1. FeIr4CuGa2 (P4/mmm): DFT (r2SCAN) maximum ρλ over the transport axes 14.3 ×10⁻¹⁶ Ω m², degree of spin polarization of the current 50 %
2. La2Au2Zn (P4/mbm): DFT (r2SCAN) formation energy per atom -0.71 eV atom⁻¹
3. Rh2Mg3Si (Fd-3m): DFT (r2SCAN) density of states at the Fermi level 0.48 per eV per atom
4. ZrTl2I2Br4 (C2/m): r2SCAN+rVV10 effective electron mass at 2° to the a* axis 1.1 m_0, conduction-band effective mass along b 2.3 m_0, electron effective mass at 2° from the c axis 2.5 m_0
5. C18H18O5 (C2): r2SCAN + SOC spin splitting of the valence band 0.00 meV, conduction-band spin splitting 0.00 meV
6. CuRuSr2N (P4/mmm): DFT (r2SCAN) (remark: metallic, and in good metals electrons carry most of the heat) B/G 1.88, longitudinal speed of sound 4.74 km s⁻¹, transverse elastic wave velocity vt 2.65 km s⁻¹, Debye sound velocity vD 2.95 km s⁻¹, Debye temp. 315 K, minimal lattice thermal conductivity (k_min) 0.72 W/mK
7. V4SiTe8 (F-43m): r2SCAN+rVV10 mean Bader effective charge QB of V 1.13 e, mean Bader effective charge QB of Si 0.62 e, mean Bader effective charge QB of Te -0.64 e
8. InPt4Ba2As3 (P-4m2): DFT (r2SCAN) Ba 5p electron count per atom (filled states) 6.0, Ba 5p-band center vs. EF (occupied states) -13.28 eV, Pt 5d electron count per atom (filled states) 9.1, Pt 5d-band center vs. EF (occupied states) -3.31 eV, In 5s electron count per atom (filled states) 1.4, In 5s-band center vs. EF (occupied states) -5.79 eV
9. Ba3B2N4 (barium nitridoborate) (P212121): DFT (r2SCAN) band gap pressure coefficient -6.8 meV/GPa, theoretical hydrostatic deformation potential of the gap (dE_g/dlnV) 0.41 eV, theoretical V(∂Eg^dir/∂V) 0.11 eV, bulk modulus under hydrostatic loading 59.3 GPa
10. SnLi2Br6 (R-3): hybrid DFT (HSE06) theoretical energy gap 3.18 eV
11. Co9Si4B2 (I-42m): DFT (r2SCAN) elastic stiffness C11 412 GPa, elastic stiffness C12 153 GPa, elastic stiffness C13 159 GPa, elastic stiffness C33 383 GPa, elastic stiffness C44 118 GPa, elastic stiffness C66 123 GPa
12. Pt2Cm5O12 (C2/m): DFT (r2SCAN) mean Bader effective charge QB of Pt 1.62 e, Bader partial charge averaged over Cm sites 2.17 e, mean Bader effective charge QB of O -1.17 e
13. LaYbS3 (Cmcm): hybrid DFT (HSE06) theoretical energy gap 1.65 eV [experimental value: LaYbS3 (Pnma): band gap = 1.6 eV (diffuse reflectance)]
14. OsSr2O5 (Pnma): DFT (r2SCAN) formation energy per atom -2.26 eV atom⁻¹
15. Al2Mg3N4 (C2/c): DFT (r2SCAN) mean Bader effective charge QB of Mg 1.70 e, mean Bader effective charge QB of Al 2.46 e, mean Bader effective charge QB of N -2.51 e
16. Ba(AsF6)(BF4) (Pnma): DFT (r2SCAN) formation energy per atom -3.08 eV atom⁻¹
17. CdP2O6 (Pbca): r2SCAN shifted to the HSE06 gap refractive index along the a axis at 589 nm 1.64, real part of the refractive index for E ∥ b at 589 nm 1.65, refractive index at 589 nm for light polarized along c 1.63
18. AuAg2Cu (I4/mmm): DFT (r2SCAN) formation energy per atom -0.03 eV atom⁻¹
19. Al3Zn5La2 (P-4m2): DFT (r2SCAN) interband imaginary permittivity ε″ at 0.5 eV 55, interband imaginary permittivity ε″ at 0.75 eV 27, interband imaginary permittivity ε″ at 1 eV 24, interband imaginary permittivity ε″ at 1.25 eV 31, interband imaginary permittivity ε″ at 1.5 eV 33, interband imaginary permittivity ε″ at 2 eV 25
20. Pt3Fe2Mo (P4/mmm): DFT (r2SCAN) volume scaling exponent of the magnetic moment 0.42, bulk modulus under hydrostatic loading 236 GPa
21. ScMg2BiO6 (R3): DFT (r2SCAN) ab-plane effective electron mass 0.62 m_0, c-axis electron effective mass 0.73 m_0
22. SrBePF (P4/nmm): DFT (r2SCAN) elastic stiffness C11 149 GPa, elastic stiffness C12 35.5 GPa, elastic stiffness C13 46.0 GPa, elastic stiffness C33 113 GPa, elastic stiffness C44 50.3 GPa, elastic stiffness C66 40.2 GPa
23. AmHfB2O6 (R-3c): DFT (r2SCAN) EFG Vzz (Hf) -3.51 ×10²¹ V/m², asymmetry parameter η of the Hf EFG tensor 0.00, unsigned quadrupole coupling constant (QCC) of Hf 286 MHz, maximum hafnium nuclear quadrupole resonance (NQR) frequency 61.4 MHz, EFG Vzz (B) 2.71 ×10²¹ V/m², asymmetry parameter η of the B EFG tensor 0.00
24. Nb5ZrC5 (C2/m): DFT (r2SCAN) colour parameter L* 77, CIELAB red-green coordinate a* -1, CIELAB b* 6, CIE 1976 a,b chroma 6